DFT results

trigonal MoNbTa4C3 [P3m1], Va_{Ta}^× center (site 1 of 4), 36-atom cell, from the pure elements | HSE06 (remark: doubtful: it includes the strain energy of another functional's geometry) | E_form: 5.70 eV
Cs2GeBr4ClI [I4mm] | AM05 | harmonic mean of the directional hole effective masses: 0.935 m₀
tetragonal Sn2Pd2Ba [P4/nmm], (100) slab, 9.5 Å film | r²SCAN | mean density of states in a window of roughly ±0.2 eV centred on EF: 0.573 states/eV per atom
monoclinic Sn3Ge4S3Se4 [Cm], Li_{Ge} center (site 2 of 4), 1 in 12 | SevenNet-l3i5 (machine-learned potential) | energy of substitution: -1.65 eV
cubic AlTi3C [Pm-3m] | r²SCAN | bulk modulus K: 163 GPa; vs lab value: bulk modulus 140.4 GPa (powder)
monoclinic V2Zn2MgO8 [C2/m] | r²SCAN+D3(BJ)-ATM | static dielectric constant ε0: 11.0; vs lab value: V2Zn2MgO8 (phase not stated): static permittivity 8.1 (ceramic, microwave frequency)
HfZr2MoC4 [C2/m], (010) surface, 8.1 Å film | HSE12 | mean density of states in a window of roughly ±0.2 eV centred on EF: 0.217 states/eV per atom
TiCl2 [R3m] | HSE06+D3(BJ) | calculated band gap Eg: 1.30 eV
triclinic Ga2MnS2Se2 [P1], S_{i}^× center, 35-atom cell | PBEsol | total spin magnetic moment of the cell: 25 μB | maximum local spin moment: 4.150 μB
rhombohedral ordered Zr0.75Ti0.25S2 [R-3m], nanosheet, 1 layer | LDA | E_vac − E_VBM: 6.41 eV
cubic In2Ge2O7 [Fd-3m], Mn_{Ge} center, 1 in 8 | r²SCAN | total spin magnetic moment of the cell: 3 μB | maximum local spin moment: 2.660 μB
orthorhombic SnTiSb [Fddd] | HSE06 | calculated band gap Eg: 0.00 eV
ordered chalcopyrite SnZnP2, Br_{P} center, 1 in 16 | SG4 (remark: doubtful: it includes the strain energy of another functional's geometry) | energy of substitution: 1.07 eV
monoclinic AlCu5Ni2Pt2 [C2], (100) slab, 4.2 Å film | HSE06 | calculated band gap Eg: 0.00 eV
UB2C [Pmma], (001) surface, 12.2 Å film | HSE06 | WF: 4.54 eV
tetragonal Al2Pt2Ba [P4/nmm] | MACE-MPA-0 (machine-learned potential) (remark: without LO-TO splitting) | highest-frequency Γ mode without LO–TO splitting: 273 cm-1
TlSe-type InGaSe2 [I4/mcm] | LDA | formation energy from the elements: -0.51 eV/atom
3C-SiC [F-43m] | DD-PBE0 | calculated width of the largest electronic gap close to EF: 2.327 eV | calculated E_LUMO − E_HOMO: 2.327 eV; vs lab value: band gap 2.2 eV (β (cubic, diamond-type))
orthorhombic Al2Sc [Cmmm], Al_{i}^× center, 72-atom cell | r²SCAN | maximum displacement of a host atom from its unrelaxed position: 0.901 Å
Fe2Co [P-3m1] | MEAM (force field) | bulk modulus K: 197 GPa
α-MoNiO4 [C2/m], Re_{Mo} center (site 2 of 2), 1 in 4 | r²SCAN+rVV10 | calculated width of the largest electronic gap close to EF: 1.533 eV | calculated E_LUMO − E_HOMO: 0.000 eV; vs lab value: undoped MoNiO4 (C2/m): band gap 2.2 eV
orthorhombic TaRb3S2Se2 [Fmm2] | AM05 | volume per atom: 35.2 Å3/atom
tetragonal In2FeS4 [I-42m], (101) slab, 4.9 Å film | r²SCAN | EA: 4.66 eV
TaPtSSe3 [P3m1] | MS1 | mean density of states in a window of roughly ±0.4 eV centred on EF: 0.311 states/eV per atom